Computed values

1. Sc<sub>3</sub>SnN [Pm-3m, No. 221]: DFT-r2SCAN E<sub>form</sub> -1.29 eV/atom
2. RaSiO<sub>3</sub> [Pm-3m, No. 221]: DFT-r2SCAN E<sub>form</sub> -2.46 eV/atom
3. Ni3S2 [R32]: DFT-r2SCAN E<sub>form</sub> -0.43 eV/atom [expt.: formation enthalpy = -0.4484 eV/atom (heazlewoodite, 298.15 K)]
4. PbSe [Cmcm, No. 63]: vdW-DF3-opt2 E<sub>form</sub> -0.51 eV/atom [expt.: PbSe (clausthalite, Fm-3m): formation enthalpy = -24.6 kcal/mol]
5. GdPb<sub>3</sub> [Pm-3m, No. 221]: DFT-r2SCAN E<sub>form</sub> -0.38 eV/atom [expt.: formation enthalpy = -180 kJ/mol (give or take 0.021, a preliminary result, at room temperature, by direct calorimetry)]
6. YCr(BO<sub>3</sub>)<sub>2</sub> [R-3, No. 148]: DFT-r2SCAN E<sub>form</sub> -2.94 eV/atom
7. BaIn2Te4 [Cccm]: r2SCAN+rVV10 E<sub>form</sub> -0.96 eV/atom
8. Mg<sub>3</sub>IrO<sub>6</sub> [R-3, No. 148]: DFT-r2SCAN E<sub>form</sub> -2.07 eV/atom
9. InSbO<sub>4</sub> [P2/c, No. 13], spin polarization neglected: DFT-r2SCAN E<sub>form</sub> -1.71 eV/atom
10. ScZr<sub>3</sub>O [Pm-3m, No. 221]: DFT-r2SCAN E<sub>form</sub> -1.15 eV/atom
11. Mn<sub>3</sub>As [Cmcm, No. 63]: DFT-r2SCAN E<sub>form</sub> -0.28 eV/atom
12. SrAs<sub>2</sub>O<sub>6</sub> [P6<sub>3</sub>/mcm, No. 193]: r2SCAN+rVV10 E<sub>form</sub> -2.00 eV/atom